- CsLi2BaCl5 (P4/mmm): r2SCAN+rVV10 cell volume per atom 26.3 Å3/atom
- HgMnBr4 (R-3m): r2SCAN+U+rVV10 cell volume per atom 28.2 Å3/atom
- Cs2Pd5Se6 (R-3m): r²SCAN cell volume per atom 24.4 Å3/atom
- CaAu2 (Imma): r2SCAN+rVV10 cell volume per atom 21.9 Å3/atom [experiment: volume 21.88 Å³/atom (diffraction)]